Simulation summary

Calculations on trigonal CdSe$_{2}$Te$_{4}$Zn$_{5}$ (P3m1, no. 156) with LDA yield an average volume per atom of 26 Å3/atom.
With HSE06, we obtain for tetragonal Bi$_{2}$MgRb$_{2}$Sr (P$\bar{4}$m2, no. 115) an average volume per atom of 42 Å3/atom.
With HSE06+D3(BJ), we obtain for α-O (C2/m, no. 12) (external pressure of 1.5 GPa) an average volume per atom of 15 Å3/atom.
Calculations on rhombohedral Al$_{2}$CO (R$\bar{3}$m, no. 166) with r2SCAN+rVV10 yield an average volume per atom of 10 Å3/atom.
Calculations on monoclinic HfO$_{6}$SnSr$_{2}$ (C2/m, no. 12) with MACE-MPA-0 (machine-learned potential) yield an average volume per atom of 14 Å3/atom.
With MACE-MPA-0 (machine-learned potential), we obtain for triclinic BiInO$_{8}$Ta$_{2}$ (P$\bar{1}$, no. 2) (under biaxial strain of -1.6% in the (001) plane) an average volume per atom of 13 Å3/atom.
With AM05, we obtain for monoclinic FLu$_{2}$NSe (C2/m, no. 12) an average volume per atom of 17 Å3/atom.
In experiments on OPb (P4/nmm), the volume is 19.65 Å³/atom (30 K, diffraction). With r2SCAN+rVV10, we obtain for orthorhombic OPb (Pmn2$_{1}$, no. 31) an average volume per atom of 19 Å3/atom.
Calculations on BaSbO3 (R-3) (-1.5% biaxial strain in the (11-20) plane) with HISS+SOC yield an average volume per atom of 15 Å3/atom.
Calculations on MnHfBr6 (R-3) with r2SCAN yield an average volume per atom of 29 Å3/atom.
Calculations on rhombohedral B$_{2}$CaO$_{6}$Y (R$\bar{3}$, no. 148) with BLYP yield an average volume per atom of 13 Å3/atom.
Calculations on tetragonal Cd$_{3}$Zr$_{2}$ (P4/nmm, no. 129) with r2SCAN yield an average volume per atom of 21 Å3/atom.